Simulation summary

NbRh (#51), [010], [100] shear strain component = +4.5%
functional: PBE
DOS near EF (about ±0.2 eV): 1.020 states/eV per atom
avg. Fermi velocity vF: 3.932 10⁵ m/s

BeLa₂Sb₂S (#187)
functional: r2SCAN+rVV10
harmonic average of the effective mass of holes over crystal directions: 0.502 mₑ

AuBi4 (P4/nbm)
functional: PBEsol
V/N: 29 Å^3/atom

InB₅N₆ (#187)
functional: PBE+D3(BJ)
V/N: 11 Å^3/atom

C15 TiCo2 (Fd-3m)
functional: LDA
remark: doubtful: the average over energy may be far from the value at the Fermi level itself, and can even change the other way
DOS near EF (about ±0.2 eV): 1.448 states/eV per atom

H₄InNF₄ (#140), keeping the H₄GaNF₄ lattice
functional: PBE+D3(BJ)
⟨dNN⟩: 1.526 Å
avg. NN distance at the In site (6 neighbors): 2.025 Å

IrPt (R-3m)
functional: PBE
V/N: 15 Å^3/atom

VFe₂Sn (#139), +1% (100) biaxial strain
functional: SevenNet-l3i5 (machine-learned potential)
remark: doubtful
strain energy: 0.873 meV/atom
⟨σ∥⟩ (tension positive): 1.056 GPa

Ba₂TiVS₆ (#164), +2% (0001) biaxial strain
functional: SevenNet-0 (machine-learned potential)
strain energy: 4.327 meV/atom
⟨σ∥⟩ (tension positive): 1.434 GPa

Zr2SnPtSe8, sheet, -0.8% uniaxial strain along a shortest lattice vector
functional: LDA
electron affinity (EA): 5.3 eV

CsLuC₂O₆ (#15)
functional: PBE
average electron effective mass: 1.01 mₑ

ordered W₀.₆Mo₀.₄ (#69), (001)-plane biaxial strain: +2%, cell clamped out of plane
functional: PBEsol
⟨dNN⟩: 2.741 Å
shortest center-to-vertex distance in the W coordination polyhedron: 2.741 Å
longest W–X distance (X = first-shell neighbor): 2.779 Å

Nb₆AlSb (#200), uniaxial strain ∥ [111]: +0.5%
functional: PBEsol
theoretical electronic band gap: 0.0 eV

thiospinel CuTi₂S₄
functional: PBE
remark: doubtful
DOS near EF (about ±0.4 eV): 0.480 states/eV per atom

cubic perovskite BaZrO₃, at 9 gigapascals
functional: rigid-ion Morse (force field)
V/N: 14 Å^3/atom
lab value: BaZrO3 (Pm-3m) at ambient pressure: volume = 14.73 Å³/atom (diffraction)

Bi₂RuFeO₆ (#146)
functional: MACE-MPA-0 (machine-learned potential)
arithmetic mean of the Voigt and Reuss shear moduli: 40.03 GPa
E_VRH: 106.4 GPa
C11: 175.3 GPa
C12: 104.1 GPa
C13: 70.38 GPa
C33: 123.1 GPa

HfWN (P31m), +2.4% biaxial strain in the (11-20) plane
functional: LDA
V/N: 13 Å^3/atom

ordered Ba₀.₅Sr₀.₅CaSn (#31)
functional: LDA
remark: doubtful: the gap is so narrow that the bands may be inverted
harmonic average of the effective mass of holes over crystal directions: 0.360 mₑ

GaZn (P4/mmm)
functional: r2SCAN
remark: doubtful
avg. Fermi velocity vF: 13.78 10⁵ m/s

ScIn₂YN₄ (#12)
functional: PBE
theoretical electronic band gap: 1.8 eV

PbAlGeH (#156), uniaxial strain ∥ [0001]: +1.5%
functional: PBEsol
DOS near EF (about ±0.2 eV): 0.122 states/eV per atom
strain energy: 0.594 meV/atom
tension-positive uniaxial stress: 0.609 GPa

PbSi₇C₈ (#156)
functional: SevenNet-0 (machine-learned potential)
bulk elastic modulus: 177 GPa

marcasite-type RuP2 (Pnnm), +1% uniaxial strain along [100]
functional: r2SCAN
lowest ω_opt(Γ) (< 0 if imaginary): 195.6 1/cm

rock-salt SrS (#225), at 1.5 gigapascals
functional: TPSS
harmonic average of the effective mass of holes over crystal directions: 0.531 mₑ

TiMoSe2Te2 (Pm)
functional: r2SCAN+rVV10
remark: doubtful: it includes the strain energy of another functional's geometry
formation energy per atom: -0.6 eV atom⁻¹

Mg3Zn2Se5 (I4/mmm)
functional: LDA
V/N: 19 Å^3/atom

ScGaZnO₄ (#160), uniaxial strain ∥ [112̄0]: -3%
functional: PBE
average electron effective mass: 0.33 mₑ

Fe₆PtNi (#123), -2.25% (110) biaxial strain
functional: EAM (force field)
remark: doubtful: it relaxed to a cell whose proportions differ from the given one's by over 8%
strain energy: 6.628 meV/atom
⟨σ∥⟩ (tension positive): -3.957 GPa

HfPtS₂Se₂ (#156)
functional: LDA
remark: doubtful: it includes the strain energy of another functional's geometry
formation energy per atom: -1.0 eV atom⁻¹

BaSrRu2O6 (Imm2)
functional: PBE
magnetic moment per atom: 0.4 Bohr magnetons per atom

Mg3ZnO4 (Pm-3m)
functional: optB88-vdW
arithmetic mean of the Voigt and Reuss shear moduli: 110.2 GPa
E_VRH: 266.0 GPa
energy difference ΔE with respect to the R3̄m phase: -6.18 meV/atom
Poisson's ratio (Voigt–Reuss–Hill average): 0.207
speed of sound (longitudinal, polycrystalline): 8.328 km s⁻¹

HfSe₂ (#194)
functional: PET-MAD-S 1.6 (machine-learned potential)
remark: doubtful: it includes the strain energy of another functional's geometry
formation energy per atom: -1.3 eV atom⁻¹